Simulation summary

crystal	space group	system	functional	remark	result	observed
orthorhombic V₂Ni	Fmmm	(010) biaxial strain, ε = -1%	MEAM (force field)	doubtful: it relaxed to a cell whose proportions differ from the given one's by over 8%	average volume per atom 12.6 Å3/atom	-
tetragonal PbHg₂ZnTe₄	P4̄m2	-	MS-B86bl	-	calculated band gap Eg 0.26 eV	-
triclinic LiCuInAlTe₃S	P1	-	HSE06	-	density 4.744 g cm⁻³; average nearest-neighbor distance ⟨dNN⟩ 2.470 Å; lattice constant a 6.006 Å; unit-cell edge length b 6.082 Å; unit-cell edge length c 7.321 Å; average distance from Te to its 4 nearest neighbors 2.698 Å	-
Pb3HgSn2S6	C2/m	-	SevenNet-l3i5 (machine-learned potential)	without LO-TO splitting	highest Γ-point phonon frequency 279 1/cm	-
tetragonal TaRh₂Ga	P4/mmm	in the VRh₂Ga lattice	PBEsol	-	e-ph resistivity at room temperature (I ∥ ab) 8.120 μΩ-cm; phonon-limited electrical resistivity ρc at room temperature 7.145 μΩ-cm; λe-ph 0.354; electron mean free path (EMFP) at room temperature 14.68 nm	-
rhombohedral FeRhF₆	R3̄	-	r2SCAN-L	-	net magnetic moment μ 0.62 Bohr magnetons per atom	-
trigonal LaHfNbO₆	P3̄1c	(0001) biaxial strain, ε = +0.5%	HSE06	-	calculated min. direct gap 5.387 eV	-
BeOsSi	I4mm	-	HSE06	-	average volume per atom 11.2 Å3/atom	-
tetragonal Nb₃IrPt₂	P4/mmm	-	OFR2	-	average volume per atom 15.8 Å3/atom	-
MgNiP	P4/nmm	-	HSE06	-	lowest optical phonon frequency at Γ (imaginary shown as negative) 123.8 1/cm	-
fluorite-type CoSi2	Fm-3m	+2% biaxial strain in the (110) plane	LDA	-	average DOS within approximately ±0.2 eV of the Fermi level 0.350 states/eV per atom; mean magnitude of the group velocity on the Fermi surface 7.276 10⁵ m/s; E_strain 9.526 meV atom⁻¹; average in-plane stress (σxx + σyy)/2 (tensile > 0) 5.732 GPa	-
cubic LuNbAl₄	F4̄3m	-	PBEsol	-	lowest optical phonon frequency at Γ (imaginary shown as negative) 128.7 1/cm	-
rhombohedral CaMg₃C₄N₈	R3̄m	-	PET-OMAD-S (machine-learned potential)	-	average volume per atom 11.6 Å3/atom	-
tetragonal CoNiZnGa	I4̄m2	-	HSE06	-	ΔHf -0.13 eV per atom	-
rhombohedral graphite (C)	-	-	BEEF-vdW	doubtful: it relaxed to a cell whose proportions differ from the given one's by over 8%	lowest optical phonon frequency at Γ (imaginary shown as negative) 859.8 1/cm	-
monoclinic TaNbWCu₃	Pm	-	SG4	-	ΔHf 0.19 eV per atom	-
trigonal SnMoS₃Te	P3m1	-	LDA	doubtful	average DOS within approximately ±0.2 eV of the Fermi level 0.331 states/eV per atom	-
MgCd2Sn	P4/mmm	-	LAK	-	average volume per atom 24.3 Å3/atom	-
trigonal NaInTiF₆	P312	-	HISS	without LO-TO splitting	highest Γ-point phonon frequency 612 1/cm	-
ScAlO3	R3c	-	PBEsol	-	calculated band gap Eg 4.70 eV	-
tetragonal AuCu₂VSe₄	P4̄2m	-	PET-OMAD-S (machine-learned potential)	-	ΔHf -0.39 eV per atom	-
Ca2RhCuN	P4/mmm	-	r2SCAN	-	ΔHf -0.49 eV per atom	-
PdGaO2	P63/mmc	-	r2SCAN	-	e-ph resistivity at room temperature (I ∥ ab) 3.843 μΩ-cm; phonon-limited electrical resistivity ρc at room temperature 77.23 μΩ-cm; λe-ph 0.079; electron mean free path (EMFP) at room temperature 45.35 nm	-
cubic Sr₆ZrO₈	Fm3̄m	-	r2SCAN+D3(BJ)	-	average electronic part of the relative permittivity 3.394; static refractive index n(0) averaged over directions 1.842; birefringence n∥ − n⊥ relative to the optic axis 0.000	-
tetragonal CaLu₂Ru	P4/mmm	-	HSE06	-	calculated band gap Eg 0.00 eV	-
D03 Fe₃Ge	-	-1.2% axial strain in the [111] direction	PBEsol	-	net magnetic moment μ 1.27 Bohr magnetons per atom	unstrained Fe3Ge (Fm-3m): saturation moment per atom 1.323 μB (saturation magnetisation)
tetragonal Sc₄Au₆LiCu	I4mm	-	SevenNet-0 (machine-learned potential)	without LO-TO splitting	highest Γ-point phonon frequency 368 1/cm	-
monoclinic In₄NSbPAs	Cm	-	PBEsol	without LO-TO splitting	highest Γ-point phonon frequency 489 1/cm	-
cubic TiCuZnIn	F4̄3m	-	SCAN	-	mean magnitude of the group velocity on the Fermi surface 3.487 10⁵ m/s	-
rhombohedral Li₇TaO₆	R3	+1.2% axial strain in the [0001] direction	PET-MAD-S 1.6+D3(BJ) (machine-learned potential)	-	average volume per atom 9.0 Å3/atom	-
tetragonal Sc₃Ga	I4/mmm	-	r2SCAN	-	bulk resistivity × MFP, c direction 45.09 10⁻¹⁶ Ω m²	-
tetragonal YIr₂B₂C	I4/mmm	-	PBEsol	-	average volume per atom 12.3 Å3/atom	-